## Sn2Cd4STe5 (P3m1, No. 156), fixed Pb4Sn2STe5 cell
LDA results
computed energy band gap: 0.00 eV

## C6H16O14 (P-1, No. 2), -1.5% biaxial strain parallel to (001), zero out-of-plane strain
HISS results
computed energy band gap: 7.80 eV

## ZrHfSbP (P-6m2, No. 187)
PET-MAD-S 1.6 (machine-learned potential) results
ΔE_f: -1.20 eV atom⁻¹

## IrSe2 (P42/mnm, No. 136)
r2SCAN results
volume: 20.7 Å³ per atom
experimental value: IrSe2 (Pnma): volume = 19.35 Å³/atom (diffraction)

## Zn2PbHgS3Se (Cm, No. 8), fixed CdHgZn2S3Se cell
RS-DDH results
computed minimum direct energy gap: 2.288 eV

## SnCuRuSc (F-43m, No. 216)
HSE06 results
density of electronic states g(E) within roughly 0.2 eV on either side of the Fermi level: 0.516 states/eV per atom
average electron speed at the Fermi level: 5.821 10⁵ m/s

## YPd2Zn3 (P6/mmm)
PBEsol results
elastic stiffness c33: 214.1 GPa
elastic stiffness c44: 47.62 GPa
ν (Hill average): 0.325
isotropic aggregate V_P: 4.720 km s⁻¹
v_t (polycrystal): 2.404 km s⁻¹
elastic Debye temperature θ_D: 314.6 K

## W2V6Ti3Ta (R-3m, No. 166), R-3m atomic arrangement with 50% mixed pairs
PBEsol results
density of electronic states g(E) within roughly 0.4 eV on either side of the Fermi level: 1.510 states/eV per atom
isotropic shear modulus μ (Hill approximation): 43.11 GPa
Young's modulus (Voigt–Reuss–Hill average): 120.3 GPa
frequency of the highest optical mode at Γ in the computed cell: 378.7 cm-1
relative energy E_rel (reference: R3m ordering): 0.278 meV per atom
ν (Hill average): 0.395

## GaMo4Te4Se4 (F-43m, No. 216), (001) biaxial strain, ε = -0.75%
HSE06 results
highest spin moment of any atom: 0.237 Bohr magnetons

## Mn8C (Fm-3m, No. 225)
HSE06 results
net magnetization: 3.67 Bohr magnetons per atom

## IrTa7 (Im-3m, No. 229)
PBEsol results
minimum optical phonon frequency ω_min at the Γ point (imaginary modes negative): 83.27 cm-1

## CI5NS2 (P-1)
GLLB-SC results
computed minimum direct energy gap: 2.786 eV